Task: estimate the DFT (PBE) result for Li2ZrMoO4 in P-6m2 (+3% biaxial strain in the (0001) plane, other dimensions held).
Answer: mean density of states in a window of roughly ±0.2 eV centred on EF 0.518 states/eV per atom

Q: What does DFT (PBEsol) give for rhombohedral ZrHf2Ge2O10 in R3m, No. 160?
A: The mass per unit volume is 8.296 g cm⁻³, the mean nearest-neighbor separation is 2.068 Å, the lattice parameter a is 3.536 Å, the length of lattice vector c is 41.79 Å and the average nearest-neighbor distance at the 8-coordinate Ge site is 2.085 Å.

Task: estimate the vdW-DF-cx result for trigonal LiSbTe2 in P-3m1, No. 164 (uniaxial [0001] strain of -1%).
Answer: elastic strain energy 0.440 meV atom⁻¹ and applied uniaxial stress (σ > 0 for tension) -0.455 GPa

Task: estimate the DFT (LDA) result for orthorhombic NbTa2VSe8 in Pmmm, No. 47 (remark: doubtful: it includes the strain energy of another functional's geometry).
Answer: formation enthalpy -0.61 eV per atom

In the lab, ZrGeO4 (I41/a) shows a volume of 10.41 Å³/atom (diffraction).
Q: What does DFT (PBEsol) give for orthorhombic ZrGeO4 (zirconium germanate) in Cmmm, No. 65?
A: The average volume per atom is 11.3 A^3/atom.

Task: estimate the PW91 result for a 2D sheet of NiCoO4.
Answer: total magnetic moment per atom 0.17 μ_B/atom

Q: What does DFT (LDA) give for Fe3Pd4Pt in I4/mmm (on the lattice of Fe3Co4Pt)?
A: The mean density of states in a window of roughly ±0.2 eV centred on EF is 1.215 states/eV per atom, the spin polarization P close to the Fermi level is -31.46 % and the largest local magnetic moment (spin contribution) is 2.630 Bohr magnetons.

Task: estimate the DFT (PBE) result for rhombohedral Ti4CaO8 in R-3m, No. 166.
Answer: largest local magnetic moment (spin contribution) 0.359 Bohr magnetons

Task: estimate the rigid-ion Morse (force field) result for orthorhombic ordered Sn0.25Si0.75O2 in Immm, No. 71 (biaxially strained by +3% in the (010) plane).
Answer: elastic strain energy 23.87 meV atom⁻¹ and average in-plane stress (tensile positive) 13.19 GPa

Q: What does PET-OMat-S (machine-learned potential) give for orthorhombic FeTiO4 in C222, No. 21 (uniaxial [110] strain of +1.5%)?
A: The average volume per atom is 11.7 A^3/atom.

Task: estimate the rSCAN result for cubic Ba2PSbS6 in Fm-3m, No. 225.
Answer: mean density of states in a window of roughly ±0.2 eV centred on EF 0.391 states/eV per atom

Task: estimate the SevenNet-l3i5 (machine-learned potential) result for hexagonal Mn2V in P6_3/mmc, No. 194.
Answer: elastic tensor component C44 70.64 GPa, polycrystalline Poisson's ratio ν (Hill average) 0.350, longitudinal sound velocity vl (polycrystalline) 6.763 km/s, isotropic aggregate VS 3.245 km/s and Debye characteristic temperature from elastic data 479.8 K

Task: estimate the PET-MAD-S 1.6 (machine-learned potential) result for orthorhombic TiZrHfN3 in Imm2, No. 44 (biaxially strained by +0.8% in the (001) plane).
Answer: average volume per atom 11.3 A^3/atom

Task: estimate the DFT (PBEsol) result for monoclinic Cu2AgCo2 in C2/m, No. 12.
Answer: total magnetic moment per atom 0.65 μ_B/atom

Q: What does DFT (PBEsol) give for monoclinic TiAl2Ba3O8 in Cm, No. 8 (biaxially strained by -1% in the (001) plane)?
A: The average volume per atom is 14.5 A^3/atom.

Task: estimate the DFT (PBE) result for rhombohedral Pb2Pt3TeS in R3m, No. 160.
Answer: lattice parameter a 6.310 Å, length of lattice vector c 14.51 Å, mass per unit volume 11.54 g cm⁻³, mean nearest-neighbor separation 2.563 Å, shortest S–neighbor distance in the first coordination shell 2.330 Å and maximum first-shell bond length around sulfur 2.330 Å

Task: estimate the DFT (r2SCAN) result for a 2D sheet of MoHfTe4 (both in-plane lattice constants changed by +1.6%) (remark: doubtful: the cells may differ in a second way, such as a distortion that only some of them made, so their differences needn't come from the stated change).
Answer: elastic strain energy 2.176 meV atom⁻¹ and avg. in-plane σ2D (tension > 0) 0.963 N/m

Measurements on TiSi2 (C54 orthorhombic, Fddd) at ambient pressure find a melting point of 1540 °C.
Task: estimate the DFT (r2SCAN) result for C54 titanium disilicide (at a pressure of 3 GPa).
Answer: mean density of states in a window of roughly ±0.2 eV centred on EF 0.336 states/eV per atom and Tm 1886 K

Task: estimate the MEAM (force field) result for orthorhombic CuPt3 in Pmmm, No. 47.
Answer: lowest optical phonon frequency at Γ (imaginary shown as negative) 87.87 cm-1

Q: What does DFT (r2SCAN) give for monoclinic Hg4SSe2Te in Cm, No. 8?
A: The average nearest-neighbor distance at the 4-coordinate Hg site is 2.698 Å.

Experiment gives CrO3 (Ama2) a refractive index of 1.722 (film, at 248 nm).
Task: estimate the PBE+D3(BJ) result for orthorhombic CrO3 (chromium trioxide) in Ama2, No. 40.
Answer: lowest optical phonon frequency at Γ (imaginary shown as negative) 75.50 cm-1, orientationally averaged electronic relative permittivity εr,∞ 4.175 and mean long-wavelength refractive index 2.043

Q: What does SevenNet-0 (machine-learned potential) give for orthorhombic Al2KRbBr8 in Cmmm, No. 65?
A: The average volume per atom is 33.7 A^3/atom.

Q: What does DFT (PBEsol) give for trigonal ordered Cd0.5Zn0.5S in P3m1, No. 156 (biaxially strained by +1% in the (0001) plane) (remark: doubtful)?
A: The static dielectric constant ε0 is 9.7.

Task: estimate the DFT (PBEsol) result for monoclinic AlGa3B2N6 in Cm, No. 8.
Answer: average volume per atom 9.3 A^3/atom

Q: What does DFT (PBE) give for rhombohedral GaSb (gallium antimonide) in R-3m, No. 166 (remark: doubtful: the k-mesh, or the interpolation on it, may be too coarse)?
A: The average volume per atom is 24.2 A^3/atom.

Task: estimate the DFT (PBEsol) result for GeSi3C3Sn in R3m (+1% uniaxial strain along [1-100], other dimensions held).
Answer: mean density of states in a window of roughly ±0.2 eV centred on EF 0.138 states/eV per atom, elastic strain energy 1.138 meV atom⁻¹ and applied uniaxial stress (σ > 0 for tension) 2.659 GPa

As measured, SnO2 (P42/mnm) has a C44 of 103.1 GPa (single crystal, 300 K) and a Poisson's ratio of 0.291 (polycrystal, 293 K).
Task: estimate the MACE-MPA-0 (machine-learned potential) result for rutile tin dioxide.
Answer: elastic tensor component C44 86.03 GPa and polycrystalline Poisson's ratio ν (Hill average) 0.290

Task: estimate the GFN1-xTB (tight binding) result for trigonal SnSi2Ge3 in P3m1, No. 156 ([1-100] axis strained by -1.5%, remaining dimensions unchanged).
Answer: elastic strain energy 1.984 meV atom⁻¹ and applied uniaxial stress (σ > 0 for tension) -1.612 GPa

When FeNi (P4/mmm) is measured, the volume is 11.49 Å³/atom (diffraction).
Q: What does DFT (PBEsol) give for L10 FeNi?
A: The average volume per atom is 10.9 A^3/atom.

Q: What does PET-OMAD-S (machine-learned potential) give for cubic CuRh in Pm-3m, No. 221 (at a pressure of 12 GPa)?
A: The enthalpy difference with respect to the Cmmm structure is 6.240 meV atom⁻¹.

Q: What does DFT (PBEsol) give for tetragonal TiNiLa2O6 in P4/mmm, No. 123?
A: The formation enthalpy is -2.87 eV per atom.

Task: estimate the MACE-MPA-0 (machine-learned potential) result for hexagonal In2Ni3Pd in P-6m2, No. 187.
Answer: average volume per atom 16.7 A^3/atom